DFT results

Zr6Ta2NbC2N7 [P63mc] was studied in r²SCAN, where its formation energy equals -1.6 eV per atom.

Within r²SCAN, Cd4MnFe4Al6S20 [R-3m] is found to have a volume of 19 Å³ per atom.

AgHf2O3(BO3) [P321] was studied in r²SCAN, where its formation energy equals -2.7 eV per atom.

Zr2CoRh5 [P4/mmm] was studied in r²SCAN, where its shear modulus equals 92 GPa and its Young's modulus equals 241 GPa.

Within r²SCANh, Bi2Fe2O5(OH)2 [Cc] is found to have a calculated least direct gap of 3.18 eV, a density of 6.75 g/cm³ and an energy above competing phases of 83 meV/atom.

Within r²SCAN, MgCoMnAlO6 [R-3] is found to have a magnetic moment of 0.0 μB per atom.

MnCoGe [P4/nmm] was studied in r²SCAN, where its magnetic moment equals 0.0 μB per atom. Experimentally, MnCoGe (Pnma) has a saturation moment per atom of 1.387 μB (polycrystal, 5 K, SQUID magnetometry).

RuAl2Si [R-3m] was studied in r²SCAN, where its volume equals 17 Å³ per atom.

SnSe5 [P-1] (no spin) was studied in r²SCAN+rVV10, where its formation energy equals -0.2 eV per atom.

CaOs2O6 [Pnma] was studied in r²SCAN, where its shear modulus equals 83 GPa and its Young's modulus equals 210 GPa.

Be12Sb4O21 [P1] was studied in r²SCAN, where its formation energy equals -2.4 eV per atom.

Cu3NiO6 [P21] was studied in r²SCAN+U, where its magnetic moment equals 0.1 μB per atom.

RaMnFe4O8 [P31c] was studied in r²SCAN+U, where its magnetic moment equals 0.0 μB per atom.

TiTaCo6 [Fm-3m] was studied in r²SCAN, where its largest atomic moment equals 1.09 μB, its magnetisation equals 0.58 T and its size of the spin polarisation at Fermi level equals 93 %.

Cs3Cd2VS6 [C2/c] was studied in r²SCAN+rVV10, where its formation energy equals -1.1 eV per atom.

Within r²SCAN+DMFT at 600 K with a fixed double counting, β-Mo2N is found to have a magnetic ions' share of the states at the poorer edge of the gap by DMFT, taken as 0 if there is no gap or a wide band sets it of 0.00 %.

Y2NiSnSe6 [Pnma] was studied in r²SCAN, where its volume equals 24 Å³ per atom.

Within r²SCAN, Ti2SiO6 [P-31m] is found to have a density of 4.42 g/cm³, an energy above competing phases of 254 meV/atom and a cohesive energy of 6.42 eV/atom.

Within r²SCAN, Hf3SbAs2 [P63/mmc] is found to have a bulk modulus of 125 GPa.

Ti5As2 [Pmc21] was studied in r²SCAN+rVV10, where its volume equals 16 Å³ per atom.

Within r²SCAN+rVV10, the CuFe2O2F4(1 1 0) surface [P42/mnm] is found to have a surface energy of 1.0 J/m².

Cr2Os2O11 [R-3m] was studied in r²SCAN+U+rVV10, where its largest atomic moment equals 0.52 μB, its magnetisation equals 0.00 T and its lead of parallel spins over the best other order equals -46 meV per magnetic atom.

Co5Al4Si [P4/mmm] was studied in r²SCAN, where its formation energy equals -0.5 eV per atom.

Within r²SCAN+rVV10, B2O2S [R32] is found to have a density of 1.69 g/cm³, an energy above competing phases of 87 meV/atom and a cohesive energy of 6.07 eV/atom.